Calculated properties

With WC, we obtain for SrCdCu$_4$O$_6$ (Pmm2, #25) (biaxially strained by +2.4% in the (001) plane) a density of states within about 0.4 eV of the Fermi energy of 0.317 states/eV per atom.
Calculations on MgLaAgGe$_2$ (F222, #22) with r2SCAN+SOC yield a density of states within about 0.4 eV of the Fermi energy of 0.415 states/eV per atom.
Calculations on TiMoGeC$_3$ (P3m1, #156) with LAK yield a density of states within about 0.4 eV of the Fermi energy of 0.156 states/eV per atom.
Calculations on MgMnPt2 (Pmmm) with HSE06 hybrid DFT yield a density of states within about 0.4 eV of the Fermi energy of 0.211 states/eV per atom and a highest spin moment of any atom of 4.431 Bohr magnetons.
Calculations on AuCaSb (F$\bar{4}$3m, #216) with DFT (PBEsol) yield a density of states within about 0.4 eV of the Fermi energy of 0.106 states/eV per atom and an ω$_{max}$(Γ) of the simulation cell of 207.7 1/cm.
With DFT (PBEsol), we obtain for RuIrO$_4$ (Cmmm, #65) a density of states within about 0.4 eV of the Fermi energy of 0.493 states/eV per atom.
With vdW-DF3-opt2, we obtain for NiPtPd$_8$Bi$_2$ (C2/m, #12) (at 1.5 GPa) a density of states within about 0.4 eV of the Fermi energy of 0.885 states/eV per atom.
Calculations on Cd$_2$SnS$_3$ (Immm, #71) with r2SCAN meta-GGA yield a density of states within about 0.4 eV of the Fermi energy of 0.091 states/eV per atom, a shear modulus (VRH average) of 32.33 GPa, a polycrystalline Young's modulus (Hill) of 84.27 GPa, an ω$_{max}$(Γ) of the simulation cell of 254.2 1/cm, a Poisson's ratio (Voigt–Reuss–Hill average) of 0.303 and an aggregate compressional wave velocity V$_P$ of 4.517 km s⁻¹.
Calculations on AlSi$_5$Mo$_2$Ru$_4$ (I4/mmm, #139) with HSE06 hybrid DFT yield a density of states within about 0.4 eV of the Fermi energy of 0.420 states/eV per atom.
With r2SCAN+rVV10, we obtain for MnPtNi$_2$ (C2/m, #12) a density of states within about 0.4 eV of the Fermi energy of 0.619 states/eV per atom, a spin polarization near the Fermi level of -18.90 % and a highest spin moment of any atom of 3.771 Bohr magnetons.
Calculations on Ni$_6$Au$_3$Zn$_2$Cu (C2/m, #12) with r2SCAN meta-GGA yield a density of states within about 0.4 eV of the Fermi energy of 0.803 states/eV per atom, a spin polarization near the Fermi level of -59.81 % and a highest spin moment of any atom of 0.540 Bohr magnetons.
Calculations on HfTa$_2$C$_3$ (P$\bar{3}$m1, #164) with DFT-LDA (remark: doubtful) yield a density of states within about 0.4 eV of the Fermi energy of 0.256 states/eV per atom.
With HSE06 hybrid DFT, we obtain for hexagonal TaB$_2$ a density of states within about 0.4 eV of the Fermi energy of 0.292 states/eV per atom.
With optB88-vdW, we obtain for Li$_2$LaPd$_2$ (Fmmm, #69) a density of states within about 0.4 eV of the Fermi energy of 0.404 states/eV per atom.
With DFT (PBEsol), we obtain for BaCaCu$_2$AsP (C2/m, #12) a density of states within about 0.4 eV of the Fermi energy of 0.186 states/eV per atom.
With TM, we obtain for CuPbSeTe (Amm2) a density of states within about 0.4 eV of the Fermi energy of 0.475 states/eV per atom.
With DFT-LDA, we obtain for Pt$_2$ZnAl (P4/mmm, #123) a density of states within about 0.4 eV of the Fermi energy of 0.251 states/eV per atom.
With WC, we obtain for V$_2$FeW (P4/mmm, #123) a density of states within about 0.4 eV of the Fermi energy of 0.907 states/eV per atom and an ω$_{max}$(Γ) of the simulation cell of 336.7 1/cm.
With vdW-DF2, we obtain for Y$_2$ZrP$_3$ (Fmmm, #69) a density of states within about 0.4 eV of the Fermi energy of 0.323 states/eV per atom.
Calculations on spinel MgV$_2$O$_4$ (Fd$\bar{3}$m, #227) with r2SCAN+D3(BJ)-ATM (remark: not the ground state) yield a density of states within about 0.4 eV of the Fermi energy of 0.511 states/eV per atom, a spin polarization near the Fermi level of 99.44 % and a highest spin moment of any atom of 1.644 Bohr magnetons. As measured, it has an ordered moment of 0.47 μB (for V, the component along c, at a low temperature, by neutron diffraction, on a single crystal).
Calculations on InBiSbTe (P$\bar{1}$, #2) with HISS yield a density of states within about 0.4 eV of the Fermi energy of 0.238 states/eV per atom.
Calculations on ZrTe2Se (P21/m) with HSE06+D3(BJ) (remark: doubtful: this method may have relaxed the cell to another structure than the given one) yield a density of states within about 0.4 eV of the Fermi energy of 0.166 states/eV per atom.
With DFT (PBEsol), we obtain for Mo5WH6 (P-62m) a density of states within about 0.4 eV of the Fermi energy of 0.458 states/eV per atom, a shear modulus (VRH average) of 161.0 GPa, a polycrystalline Young's modulus (Hill) of 406.4 GPa, an ω$_{max}$(Γ) of the simulation cell of 1098 1/cm, an energy of mixing ΔE$_{mix}$ (reference states: WH and MoH, both in space group P63/mmc) of -1.220 meV/atom and a Poisson's ratio (Voigt–Reuss–Hill average) of 0.262.
With HSE06 hybrid DFT, we obtain for Pt$_4$AlGa$_3$Ge$_4$ (P$\bar{4}$3m, #215) a density of states within about 0.4 eV of the Fermi energy of 0.256 states/eV per atom and an energy of mixing ΔE$_{mix}$ (reference states: PtAlGe and PtGaGe, both in space group F$\bar{4}$3m) of -0.089 meV/atom.